Computed values

DFT-PBEsol predicts that Zr2GeAsTe2 (P-4m2) has an average volume per atom of 21.2 Å^3/atom.
DFT (r2SCAN) predicts that Ti4MoCo (P3m1) has a magnetic moment per atom of 0.35 μB/atom.
r2SCAN with the RPA's correction gives a neutral Pd vacancy defect in Pd2ZrIn (Fm-3m) a RPA-corrected palladium vacancy formation energy of 1.78 eV.
DD-r2SCANH with spin-orbit coupling gives Li3TaO4 (P2/c) a minimum direct energy gap less the fundamental gap with the dielectric-dependent hybrid DD-r²SCANH of 0.10 eV.
DFT (r2SCAN) predicts that GaTaF6 (C2/c) (NM calculation) has a mass per unit volume of 4.37 g/cm3 and an atomization energy per atom of 5.07 eV atom⁻¹.
DFT (r2SCAN) gives a (112)-oriented surface of ordered Mg0.8Cd0.2Ag (P4/mmm) a work function Φ of 4.04 eV.
the study of a defect (r2SCAN, against HSE06's band edges, with one trapped carrier's self-interaction removed) gives Na replacing Sr in SrO3 (Aea2) a defect formation energy for a midgap Fermi level, minimized over the allowed atomic chemical potentials of -0.81 eV.
DFT (r2SCAN) predicts that Bi25O38 (P1) has a mass per unit volume of 8.81 g/cm3, an energy relative to competing phases of 29 meV/atom and an atomization energy per atom of 3.87 eV atom⁻¹.
DFT (r2SCAN) gives Ti2CoNi (P4/mmm) a largest atomic magnetic moment of 1.48 μ_B, a net magnetization of 0.00 T, an absolute value of the spin polarization at EF of 0.00 % and an energy of the lowest non-ferromagnetic order relative to the ferromagnetic state of -22 meV per magnetic atom.
hybrid DFT (HSE06) gives Al2BiP (I-42d) a heat of formation of -0.33 eV atom⁻¹.
DFT-PBEsol gives Ti4C3 (C2/m) a heat of formation of -0.79 eV atom⁻¹.
HSE06+D3 predicts that Sn3S4 (C2/m) has a computed minimum direct band gap of 0.65 eV, a mass per unit volume of 4.98 g/cm3 and an energy relative to competing phases of 93 meV/atom.
r2SCANh gives Ca8Ta11VO38 (P2) (NM calculation) a computed band gap of 3.42 eV.
Measurements on MgNb2O6 (Pbcn) find an optical gap of 4.2 eV (single crystal, 15 K, optical absorption edge). evGW0 from r2SCAN gives columbite-type MgNb2O6 a smallest direct gap from eigenvalue self-consistent GW0 of 5.86 eV.
the RPA on formation and cohesion (on r2SCAN's orbitals) gives MnCuAs (Pnma) an E_coh (RPA) of 3.11 eV atom⁻¹.
r2SCAN+rVV10 gives SmBr3 (Cmcm) (no spin) an average volume per atom of 29.1 Å^3/atom.
r2SCAN+D4 predicts that a (100)-oriented surface of MoSeS (Pnma) has a surface formation energy of 0.16 J/m2.
When KMgF3 (Pm-3m) is measured, the shear modulus is 47 GPa (cubic perovskite). r2SCAN+rVV10 gives cubic perovskite KMgF3 a modulus of rigidity of 54 GPa and a Young modulus of 132 GPa.
Experiment gives Cu2Mn3O8 (C2/m) a volume of 10.04 Å³/atom (diffraction). r2SCAN+U predicts that Cu2Mn3O8 (C2/m) has an average volume per atom of 10.1 Å^3/atom.
Experiment gives AgInW2O8 (P2/c) a band gap of 3.12 eV (nanostructure, UV-vis diffuse reflectance). hybrid DFT (HSE06) gives AgInW2O8 (P2/c) a computed minimum direct band gap of 3.93 eV, a mass per unit volume of 7.79 g/cm3 and an energy relative to competing phases of 7 meV/atom.
DFT (r2SCAN) gives LaAg2 (Imma) an incompressibility of 61 GPa.
r2SCAN+rVV10 gives La4ScTe5 (R-3m) a heat of formation of -1.72 eV atom⁻¹.
hybrid DFT (HSE06) gives MgBe2Se3 (Cmc21) a computed minimum direct band gap of 4.47 eV.
DFT (r2SCAN) gives Y2Zn2Ga3 (Cmcm) a heat of formation of -0.64 eV atom⁻¹.